DFT results

## RuCoSi2 in P4/mmm
WC results
calculated band-gap energy: 0.00 eV

## cubic Laves phase YIr2, Pd_Ir, 1-in-16 replacement
r²SCAN results
substitutional energy: 0.13 eV

## GeSb2Se2Te2 in R3m, atomically thin sheet, 2-layer
rev-vdW-DF2 results
remark: doubtful: the gap is so narrow that the bands may be crossed or inverted
calculated band-gap energy: 0.02 eV

## WMoN in I41md, (110) surface, 4.5 Å film
GGA-PBE results
average DOS within approximately ±0.2 eV of the Fermi level: 1.026 states/eV per atom

## B2 NiAl in Pm-3m
GGA-PBE results
average DOS within approximately ±0.2 eV of the Fermi level: 0.416 states/eV per atom
⟨vF⟩: 7.308 10⁵ m/s

## anosovite-type Ta3N5
PET-OMAD-S (machine-learned potential) results
mean atomic volume: 12.7 Å³ per atom
expt.: volume 12.82 Å³/atom (diffraction)

## rock-salt PbSe(0 0 1) surface, slab thickness = 15.6 Å
PET-OMAD-S (machine-learned potential) results
surface energy σ: 0.25 J/m^2

## In2CO in P-6m2, As_C, 1-in-8 replacement
GGA-PBEsol results
average DOS within approximately ±0.4 eV of the Fermi level: 0.071 states/eV per atom

## WMo2C3 in P-6m2, Cr_W, 1-in-4 replacement
DFT-LDA results
lattice parameter a: 2.864 Å
c lattice constant: 8.346 Å
average bond length at the dopant site (6 nearest neighbors): 2.125 Å
per-atom volume change ΔV/V0: -1.634 %

## TaNbCN in P3m1, P_C, 25% P-doped
GGA-PBEsol results
average DOS within approximately ±0.4 eV of the Fermi level: 0.388 states/eV per atom

## ThOSe(1 0 0) surface in P4/nmm, slab thickness = 4.0 Å
DFT-LDA results
remark: doubtful: it includes the strain energy of another functional's geometry
surface energy σ: 0.79 J/m^2

## HfZrO4 in Pc
GGA-PBEsol results
mean atomic volume: 11.1 Å³ per atom